ordered Sn<sub>0.125</sub>Ge<sub>0.875</sub> (space group Amm2, #38) / r2SCAN / lattice constant a 4.095 Å / lattice constant b 8.199 Å / lattice constant c 11.60 Å
Sn3S4Se2 (space group C2/m) / PBE+D3(BJ) / lattice constant a 13.52 Å / lattice constant b 3.723 Å / lattice constant c 8.689 Å / density 5.023 g/cm³ / mean distance to the nearest neighbour 2.603 Å / β of the conventional cell 103.8 °
D022 vanadium trialuminide / PBE / lattice constant a 3.768 Å / lattice constant c 8.312 Å [experimental value: a = 3.78, c = 8.321 Å (D022)]
GeFe<sub>2</sub>O<sub>4</sub> (space group I4<sub>1</sub>/amd, #141), substitutional Bi on the Ge site, substitution level 1/4 / PBEsol / lattice constant a 6.012 Å / lattice constant c 8.502 Å / mean distance from the doped site to its 4 nearest neighbours 2.180 Å / change in volume per atom 5.867 %
tantalum(V) oxide (space group Pbam, #55) / PBE / lattice constant a 5.778 Å / lattice constant b 12.02 Å / lattice constant c 3.616 Å
silicon dioxide (space group P6<sub>3</sub>22, #182), substitutional N on the O site (site 2 of 2), substitution level 1/24 / PBE / lattice constant a 5.102 Å / lattice constant c 8.682 Å / mean distance from the doped site to its 2 nearest neighbours 1.687 Å / change in volume per atom 0.668 %
GeSi2N4 (space group Cc), C substituting for N (site 2 of 4), 12.5% C / PBE / lattice constant a 6.616 Å / lattice constant b 9.585 Å / lattice constant c 5.628 Å / mean distance from the doped site to its 3 nearest neighbours 1.854 Å / change in volume per atom 2.176 %
ordered SnS<sub>1.5</sub>Se<sub>0.5</sub> (space group P3m1, #156), substitutional P on the S site (site 3 of 3), substitution level 1/12 / PBE+D3(BJ) / lattice constant a 3.747 Å / lattice constant c 11.15 Å / mean distance from the doped site to its 3 nearest neighbours 2.604 Å / change in volume per atom -2.815 %
ordered Sc<sub>0.25</sub>Ga<sub>0.5</sub>Al<sub>0.25</sub>N (space group P-42m, #111), substitutional Pb on the Ga site, substitution level 1/8 / PBEsol / lattice constant a 4.633 Å / lattice constant c 4.566 Å / mean distance from the doped site to its 4 nearest neighbours 2.293 Å / change in volume per atom 3.489 %
Ni<sub>2</sub>Al<sub>5</sub> (space group I4/mmm, #139), substitutional Zn on the Al site (4-fold site), 4% Zn doping / PBEsol / lattice constant a 2.817 Å / lattice constant c 24.10 Å / mean distance from the doped site to its 4 nearest neighbours 2.548 Å / change in volume per atom -0.341 %
YZnAsO (space group P4/nmm, #129) / PBE / lattice constant a 3.958 Å / lattice constant c 8.930 Å / density 5.822 g/cm³ / mean distance to the nearest neighbour 2.410 Å / shortest distance between two atoms 2.253 Å [experimental value: a = 3.942, c = 8.84 Å (single crystal, single-crystal X-ray diffraction)]
ordered Ge<sub>2.5</sub>Si<sub>1.5</sub>C (space group R3m, #160) / PBEsol / lattice constant a 3.622 Å / lattice constant c 45.56 Å / density 4.537 g/cm³ / mean distance to the nearest neighbour 2.156 Å / shortest distance between two atoms 1.979 Å